Task: estimate the DD-r2SCANH with spin-orbit coupling result for K$_2$Te$_2$Zn (Ibam).
Answer: computed band gap 3.32 eV
When it is measured, the band gap is 3.0 eV (powder, optical).

Task: estimate the r2SCAN+U result for BaNd2CoO5 (Immm).
Answer: volume 15.1 Å³ per atom
Experimentally, BaNd2CoO5 (Immm) has a volume of 14.87 Å³/atom (diffraction).

Q: What does DFT (r2SCAN) give for NaO$_8$V$_4$ (I4/m)?
A: The volume is 10.8 Å³ per atom.

Q: What does r2SCAN0 give for BaSr4Ca11O16 (I4/mmm)?
A: The net moment is 0.00 μB per atom.

Q: What does DFT (r2SCAN) give for Al$_2$TiV (P4/mmm)?
A: The density is 4.12 g/cm³, the energy above competing phases is 28 meV/atom, the cohesive energy is 4.51 eV/atom and the states at Fermi level is 0.49 per eV per atom.

Task: estimate the the study of a defect (r2SCAN, against HSE06's band edges, with one trapped carrier's self-interaction removed) result for a Ti-on-Y substitution ($\mathrm{Ti_{Y}}$) in Al$_3$N$_4$Y (Cm).
Answer: defect's formation energy in mid-gap, under the growth that favours it -1.89 eV

Task: estimate the DFT (r2SCAN) result for BiCo$_{16}$Si$_{15}$ (Fm-3m).
Answer: energy of formation -0.17 eV per atom

Q: What does r2SCAN+rVV10 give for AsSe2 (C2/m)?
A: The density is 5.19 g/cm³, the energy above competing phases is 37 meV/atom and the cohesive energy is 2.90 eV/atom.

Q: What does r2SCAN+rVV10 give for the GaI$_3$O$_9$(10-10) surface (P6$_3$)?
A: The ionization potential is 7.75 eV.

Task: estimate the DFT (r2SCAN) result for the neutral Cr vacancy ($\mathrm{V_{Cr}}$) in AsCrRh (P-62m).
Answer: change of the net moment by a vacancy 4.31 μB

Q: What does DFT (r2SCAN) give for the Co$_2$O$_7$Y$_2$(111) surface (Fd-3m) (remark: may be polar)?
A: The surface energy is 1.16 J/m².

Q: What does DFT (r2SCAN) give for the (100) surface of Sc2MgGa2 (P4/mbm)?
A: The surface energy is 1.44 J/m².

Q: What does r2SCAN+rVV10 give for AsSb$_2$Se$_2$ (C2/m)?
A: The net moment is 0.00 μB per atom.

Q: What does r2SCAN+rVV10 give for Cu2TiTe3 (C2/m)?
A: The energy of formation is -0.48 eV per atom.

Q: What does r2SCAN+U give for MnP3O9 (Cc) (remark: the magnetic order is undecided)?
A: The net moment is 0.10 μB per atom.

Task: estimate the r2SCAN, from the Fermi surface result for ZrCoGe (Pnma).
Answer: mean plasma frequency 2.32 eV